Crystal & Symmetry & System & experiment & Method & Remark & Result \\
\hline
Cs2AuInBr6 & Fm-3m & on the lattice of Cs2AgInBr6 & - & HSE06+D3(BJ) & - & computed band gap 0.00 eV \\
tetragonal Ag$_{4}$VO$_{4}$ & #82 & -0.5% (100) biaxial strain & - & PBEsol & - & volume 14.3 Å³ per atom \\
KIn2CAs & P4mm & - & - & PBE & without LO-TO splitting & highest zone-center phonon frequency 332 cm⁻¹ \\
HgCdS2 & P3m1 & - & - & PBEsol & doubtful: the gap is so narrow that the bands may be crossed or inverted & computed band gap 0.09 eV \\
hexagonal HfTaFe$_{4}$ & #186 & - & - & PBE & - & net magnetic moment 0.96 μB per atom \\
orthorhombic NiTaO$_{4}$ & #65 & - & - & PBEsol & doubtful: it includes the strain energy of another functional's geometry & formation energy -1.92 eV per atom \\
orthorhombic TaSiCSn & #25 & under 7.5 GPa & - & r2SCAN & - & volume 16.0 Å³ per atom \\
MgZn2O3 & P63mc & - & - & r2SCAN & - & energy relative to the P3m1 order with 33% unlike pairs 0.248 meV/atom \\
CoPdBr$_{4}$ & - & free-standing 2D crystal, fixed CoNiBr$_{4}$ cell & - & PBEsol & - & work function 5.28 eV \\
monoclinic W$_{2}$MoGe$_{3}$Si$_{3}$ & #8 & +1.5% (001) biaxial strain & - & PBE & - & energy relative to the unstrained cell 8.607 meV/atom; mean in-plane stress, positive in tension 6.277 GPa \\
AgCuPdAl & F-43m & - & - & WC & - & volume 14.1 Å³ per atom \\
WTiO4 & I-4m2 & +2% biaxial strain in the (001) plane & - & PBE & - & volume 11.6 Å³ per atom \\
Ag9In5 & P3m1 & - & - & PET-OMAD-S (machine-learned potential) & - & formation energy 0.07 eV per atom \\
orthorhombic Ni$_{3}$Pd & #59 & - & - & SevenNet-l3i5 (machine-learned potential) & - & elastic Debye temperature 342.9 K \\
orthorhombic Cd$_{3}$HgS$_{2}$Se$_{2}$ & #25 & - & - & mBJ+SOC & - & mean electron effective mass 0.18 electron masses \\
tetragonal Li$_{2}$MnFeO$_{4}$ & #119 & +1% [110] uniaxial strain & - & PET-OMat-S (machine-learned potential) & - & volume 9.3 Å³ per atom \\
orthorhombic TiWSi$_{4}$ & #38 & +1.6% (001) biaxial strain & - & PBE & - & density of states within about 0.2 eV of the Fermi level 0.535 states/eV per atom; energy relative to the unstrained cell 6.198 meV/atom; mean in-plane stress, positive in tension 4.680 GPa \\
rhombohedral TiCu & #166 & - & TiCu (amorphous): Young's modulus = 100 GPa & EAM (force field) & doubtful: it relaxed to a cell whose proportions differ from the given one's by over 8% & shear modulus (Hill average) 29.02 GPa; Young's modulus (Hill average) 78.65 GPa; elastic constant C11 159.9 GPa; elastic constant C12 71.05 GPa; elastic constant C13 51.78 GPa; elastic constant C33 147.4 GPa \\
orthorhombic TaNb$_{2}$P$_{3}$ & #44 & - & - & PET-OMat-S (machine-learned potential) & - & volume 16.1 Å³ per atom \\
211 MAX phase V$_{2}$AlC & - & +3% [0001] uniaxial strain & - & PET-OMat-S (machine-learned potential) & - & volume 12.2 Å³ per atom \\
SrSe & Fm-3m & +2.4% shear strain between [001] and [110] & unstrained SrSe (Fm-3m): band gap = 3.81 eV (single crystal, optical spectra) & HSE06@PBE & - & computed band gap 2.96 eV \\
monoclinic ordered Sn$_{0.1}$Si$_{0.4}$Ge$_{0.5}$ & #8 & -1% [001] uniaxial strain & - & PBEsol & - & volume 22.3 Å³ per atom \\
cubic CrMn$_{2}$Sn & #225 & - & - & PET-OMat-S (machine-learned potential) & - & formation energy 0.19 eV per atom \\
Li2PdO2 & Immm & +1% biaxial strain in the (100) plane & - & PET-OMat-S (machine-learned potential) & without LO-TO splitting & highest zone-center phonon frequency 565 cm⁻¹ \\
cubic RbPbBr$_{3}$ & #221 & fixed RbCdBr$_{3}$ cell & - & LDA & - & mean electron effective mass 0.07 electron masses \\
YSc2In2N5 & I4/mmm & - & - & r2SCAN & - & volume 12.7 Å³ per atom \\
monoclinic ZrGeSi$_{4}$N$_{8}$ & #6 & -2.4% (001) biaxial strain & - & MACE-MPA-0 (machine-learned potential) & - & energy relative to the unstrained cell 13.33 meV/atom; mean in-plane stress, positive in tension -7.747 GPa \\
α-Si3N4 & P31c & -1% biaxial strain in the (0001) plane & unstrained Si3N4 (P31c): optical gap = 5.6 eV (powder, diffuse reflectance edge) & PBE & - & computed smallest direct gap 5.056 eV \\
rhombohedral BaTiO3 & R3m & +3% biaxial strain in the (0001) plane, other dimensions held & unstrained BaTiO3 (phase not stated): electron mass = 10 m_e (smallest effective mass, slightly oxygen-deficient) & GLLB-SC & - & mean electron effective mass 2.27 electron masses \\
B2 FeRh & Pm-3m & -4.5% biaxial strain in the (001) plane & - & PET-OMat-S (machine-learned potential) & - & energy relative to the unstrained cell 12.88 meV/atom; mean in-plane stress, positive in tension -2.800 GPa \\
PbO & - & sheet & - & HSE06@PBE & - & computed smallest direct gap 3.411 eV \\
tetragonal CuO & #131 & - & - & BLYP & - & computed band gap 0.00 eV \\